DFT results

HSE predicts that rhombohedral SrMg2TeO6 (R-3) (pressure: 2.5 GPa) has a calculated E_g (direct) of 5.494 eV.
HSE gives tetragonal HgZnSe2 (I-42d) (pressure: 4.5 GPa) a calculated E_g (direct) of 1.127 eV.
WC predicts that trigonal B3P2Sb (P3m1) has a calculated E_g (direct) of 1.638 eV.
TM predicts that trigonal HfZr4Se10 (P-3m1) ([11-20] axis strained uniaxially by +3%) has a calculated E_g (direct) of 0.925 eV.
When CsI (Pm-3m) at ambient pressure is measured, the band gap is 6.37 eV. r2SCAN0 predicts that CsCl-type CsI (Pm-3m) (at 2 GPa) has a calculated E_g (direct) of 6.024 eV.
GGA-PBEsol predicts that Sr2PdH4 (I4/mmm) has a calculated E_g (direct) of 1.265 eV.
r²SCAN predicts that monoclinic Na2CaSnSTe3 (Cm) has a calculated E_g (direct) of 1.540 eV.
HSE gives MgCd3STe3 (Amm2) (on the lattice of MgZn3STe3) a calculated E_g (direct) of 1.750 eV.
GAM predicts that rhombohedral InSc2AlSb4 (R3m) (constrained to the InGa2AlSb4 lattice) has a calculated E_g (direct) of 0.750 eV.
HSE gives Cs2RbKF4 (P2/m) (on the lattice of Cs2RbTlF4) a calculated E_g (direct) of 7.293 eV.
revM11 predicts that monoclinic Mg4VPAs6 (Cm) has a calculated E_g (direct) of 5.590 eV.
LDA predicts that trigonal InGaSe2 (P3m1) has a calculated E_g (direct) of 0.318 eV.
When NbO2F (alloy, Pm-3m) is measured, the band gap is 3.29 eV (UV-vis diffuse reflectance). HSE06+D3(BJ) predicts that monoclinic NbO2F (Cc) has a calculated E_g (direct) of 3.914 eV.
GGA-PBEsol predicts that orthorhombic MgGeF4 (Amm2) has a calculated E_g (direct) of 4.298 eV.
HSEsol gives tetragonal CdZn2S2Se (I-4m2) (pressure: 1 GPa) a calculated E_g (direct) of 2.334 eV.
DD-r2SCANH predicts that monoclinic MgV2O6 (C2/m) (remark: doubtful: the cells may differ in a second way, such as a distortion that only some of them made, so their differences needn't come from the stated change) has a calculated E_g (direct) of 5.193 eV.
B3PW91 predicts that sinoite (Si2N2O) (under biaxial strain of -4.5% in the (010) plane, other dimensions fixed) has a calculated E_g (direct) of 7.941 eV.
HSE gives rhombohedral CdTlPSe (R3m) a calculated E_g (direct) of 0.272 eV.
vdW-DF3-opt2 gives orthorhombic Cs3Au2Br (Immm) (pressure: 2 GPa) a calculated E_g (direct) of 2.432 eV.
GGA-PBEsol predicts that monoclinic IrSiS (P21/c) has a calculated E_g (direct) of 1.316 eV.
HSE12s gives orthorhombic In3AlP2As2 (Pmm2) a calculated E_g (direct) of 1.364 eV.
Experiment gives Al0.2Ga0.8Sb (alloy, F-43m) a band gap of 0.94 eV (300 K, cast ingot, p-type 8.6e17 to 2.8e18 cm-3, optical). r2SCAN0 gives Ga4AlSb5 (Imm2) a calculated E_g (direct) of 1.768 eV.
HSE gives rhombohedral Ca3SiO5 ([0001] axis strained uniaxially by +1%) a calculated E_g (direct) of 4.852 eV.
HSEsol predicts that ZnHgTi2O6 (R3) (-1.2% uniaxial strain along [0001]) has a calculated E_g (direct) of 4.024 eV.